A neutral In monovacancy (12-fold site) in Y$_{3}$PdIn$_{5}$ (space group P31m, trigonal) (27-atom simulation cell) was studied in r2SCAN meta-GGA, where its mean radial shift ⟨Δr⟩ of the defect's first neighbours (negative if inward) equals -0.034 angstrom and its maximum host-atom displacement equals 0.192 angstrom. Within OFR2, a substitutional Sn impurity at the Ga site in Sr$_{3}$Ir$_{4}$Ga$_{4}$ (space group I$\bar{4}$2m, tetragonal) (substituted fraction x = 1/12) is found to have a density of states within about 0.4 eV of the Fermi energy of 0.549 states/eV per atom. Within HSE06 hybrid DFT, a neutral Zr monovacancy in Zr$_{2}$ZnN (space group P6$_{3}$/mmc, hexagonal) (32-atom simulation cell) is found to have a density of states within about 0.4 eV of the Fermi energy of 0.375 states/eV per atom. The neutral O self-interstitial in VGa$_{2}$O$_{4}$ (space group Imma, orthorhombic) (28-atom simulation cell) was studied in r2SCAN meta-GGA, where its maximum host-atom displacement equals 0.420 angstrom. Within r2SCAN meta-GGA, a substitutional vanadium impurity at the W site (next to 5 S and 1 Te) in a sheet of ordered WS$_{1.5}$Te$_{0.5}$ (substituted fraction x = 1/12) is found to have a total magnetization of the cell of 1 μ_B and a highest spin moment of any atom of 0.654 μ_B. A neutral Cu monovacancy in Ba$_{2}$Cu$_{2}$HfS$_{5}$ (space group C2/m, monoclinic) (30-atom cell, μ$_{i}$ = μ$_{i}$(pure element)) was studied in MACE-MPA-0 (machine-learned potential), where its defect formation energy equals 0.6 eV. A (10$\bar{1}$0)-oriented surface of FrMnBr$_{3}$ (space group P6$_{3}$/mmc, hexagonal) (6.6 Å thin film) was studied in HSE06 hybrid DFT (remark: not the ground state), where its ionization potential (IP) equals 5.9 eV. Within DFT (PBEsol), BaNi$_{2}$Ge (space group P6$_{3}$/mmc, hexagonal) is found to have a bulk modulus B of 76 GPa. zinc-blende GaBi (space group F$\bar{4}$3m, cubic) was studied in r2SCAN meta-GGA, where its density of states within about 0.4 eV of the Fermi energy equals 0.087 states/eV per atom. A (010)-oriented surface of K$_{2}$HgTe$_{2}$ (space group C2/m, monoclinic) (3.5 Å thin film) was studied in r2SCAN+D3(BJ)-ATM, where its electron affinity (EA) equals 2.5 eV. Zr$_{3}$FeN (space group Cmcm, orthorhombic) was studied in r2SCAN meta-GGA, where its E$_{f}$ equals -0.8 eV/atom. A (100)-oriented surface of CsLiCdTe$_{2}$ (space group I$\bar{4}$m2, tetragonal) (11.5 Å thin film) was studied in HSE06 hybrid DFT, where its calculated bandgap equals 2.2 eV. A substitutional Se impurity at the Te site (next to 3 Ca and 3 Sr) in SrCa$_{2}$Te$_{3}$ (space group P$\bar{3}$m1, trigonal) (substituted fraction x = 1/12) was studied in HSE06 hybrid DFT (remark: doubtful: it includes the strain energy of another functional's geometry), where its energy of substitution equals -0.5 eV. Within HSE12s, the (11-20) surface of Zr4CSb2As (space group P-3m1) (9.0 Å film) is found to have an electron work function of 4.1 eV. Within HSE06 hybrid DFT, a (001)-oriented surface of RhSn$_{4}$ (space group I4$_{1}$/acd, tetragonal) (17.4 Å thin film) is found to have a calculated bandgap of 0.0 eV. A substitutional I impurity at the Cl site (site 2 of 3) in K$_{2}$MnHgCl$_{6}$ (space group P$\bar{1}$, triclinic) (substituted fraction x = 1/18) was studied in TASK (remark: not the ground state), where its calculated widest gap in the density of states around E$_{F}$ equals 1.828 eV and its calculated energy gap between occupied and unoccupied states equals 1.828 eV. Within DFT (PBEsol), rammelsbergite (NiAs$_{2}$) is found to have a volume per atom of 16 Å³ per atom. As measured, it has a volume of 16.29 Å³/atom (diffraction). MnPdO$_{4}$ (space group P$\bar{1}$, triclinic) was studied in HISS, where its calculated widest gap in the density of states around E$_{F}$ equals 2.153 eV, its calculated energy gap between occupied and unoccupied states equals 2.153 eV and its highest spin moment of any atom equals 2.687 μ_B. Rb$_{2}$IrO$_{2}$F$_{4}$ (space group C2/m, monoclinic) was studied in HSE06 hybrid DFT (remark: doubtful: the cells may be in different spin or electronic states, so their differences needn't come from the stated change), where its calculated bandgap equals 1.7 eV. Within mBEEF, ordered In$_{0.25}$Al$_{0.625}$Ga$_{0.125}$Sb$_{0.25}$As$_{0.75}$ (space group Fmm2, orthorhombic) is found to have a hole eff. mass (directional harmonic avg.) of 0.207 m_0 and an energy of mixing ΔE$_{mix}$ (reference states: InAl$_{3}$SbAs$_{3}$ and InGa$_{3}$SbAs$_{3}$, both in space group Pmm2) of -2.862 meV atom⁻¹. Within r2SCAN meta-GGA, VMn$_{2}$Ga (space group Fm$\bar{3}$m, cubic) (remark: doubtful) is found to have a volume per atom of 14 Å³ per atom. In experiments on it, the volume is 14.15 Å³/atom (diffraction). Within r2SCAN meta-GGA, SrAu2Ga2 (space group P4/nmm) is found to have a density of states within about 0.4 eV of the Fermi energy of 0.421 states/eV per atom. Within r2SCAN+SOC, La4YSe5 (space group I4/m) (remark: doubtful: it includes the strain energy of another functional's geometry) is found to have an E$_{f}$ of -2.2 eV/atom. Within rVV10, a substitutional Cl impurity at the Te site (site 1 of 7) in TiMo$_{3}$STe$_{7}$ (space group Pm, monoclinic) (substituted fraction x = 1/14) is found to have a density of states within about 0.4 eV of the Fermi energy of 0.603 states/eV per atom.